When orthorhombic SnHfO4 in Cmmm is calculated with PET-OMat-S (machine-learned potential), the lowest zone-center optical phonon frequency (negative if imaginary) is 56.20 cm^-1.
We ran LDA on PbHgSSe in R3m (at 3 GPa) and found that its cell volume per atom is 29 Å3/atom.
We ran GGA-PBEsol on orthorhombic Cs2Pb2Br3I3 in Pmmm (at 0.5 GPa) and found that its cell volume per atom is 44 Å3/atom.
When trigonal Al3NP2 in P3m1 (-3% biaxial strain in the (0001) plane) is calculated with LDA, the cell volume per atom is 16 Å3/atom.
When In2GeSiO7 in Cm (+1% uniaxial strain along [010]) is calculated with SevenNet-l3i5 (machine-learned potential), the strain energy Es is 0.439 meV atom⁻¹ and the stress along the uniaxial loading direction (positive for tension) is 1.091 GPa.
We ran GGA-PBEsol on hexagonal AgAlO2 in P63/mmc and found that its lowest zone-center optical phonon frequency (negative if imaginary) is 48.64 cm^-1, its ε∞ (isotropic average) is 5.955, its directionally averaged long-wavelength refractive index is 2.440 and its Δn (ne − no) is -0.174.
We ran GGA-PBEsol on PtTe2 in Pa-3 and found that its cell volume per atom is 24 Å3/atom. In experiments on PtTe2 (P-3m1), the volume is 24.43 Å³/atom (diffraction).
We ran r²SCAN on CdZnTe2 in P-4m2 and found that its hole effective mass mh* harmonically averaged over directions is 0.216 m0.
When cubic CdSe in F-43m (at 2 GPa) is calculated with PBEsol+D3(BJ), the cell volume per atom is 26 Å3/atom. Experiment gives CdSe (P63mc) at ambient pressure a volume of 28.05 Å³/atom (diffraction).
When rhombohedral Sn3SiO8 in R-3 (+1.5% biaxial strain in the (10-10) plane) is calculated with GGA-PBE, the strain energy Es is 5.304 meV atom⁻¹ and the mean in-plane stress σ∥ (positive = tensile) is 5.558 GPa.
We ran LDA on rock-salt TiN and found that its D(E) averaged from about 0.2 eV below to about 0.2 eV above EF is 0.404 states/eV per atom and its Fermi velocity averaged over the Fermi surface is 7.299 10⁵ m/s.
When α-quartz BeF2 in P3121 (+0.75% biaxial strain in the (0001) plane) is calculated with GGA-PBEsol (remark: without LO-TO splitting), the highest Γ-point phonon frequency is 855 cm^-1.
When tetragonal Ti2CdSi in I4/mmm is calculated with PBE+rVV10L, the D(E) averaged from about 0.4 eV below to about 0.4 eV above EF is 0.764 states/eV per atom.
When cubic Ba2ZrTiO6 in Fm-3m is calculated with GGA-PBE, the lowest zone-center optical phonon frequency (negative if imaginary) is 71.27 cm^-1, the ε∞ (isotropic average) is 5.655, the directionally averaged long-wavelength refractive index is 2.378 and the Δn (ne − no) is 0.000.
When orthorhombic VCoSi in Pnma (+2.25% shear strain between [001] and [010]) is calculated with GGA-PBEsol, the mean nearest-neighbor separation is 2.298 Å, the minimum first-shell distance around Co is 2.209 Å and the distance from Co to its farthest first-shell neighbor is 2.256 Å.
When cubic SrRuO3 in Pm-3m is calculated with WC, the cell volume per atom is 12 Å3/atom. In the lab, SrRuO3 (Pnma) shows a volume of 12.08 Å³/atom (diffraction).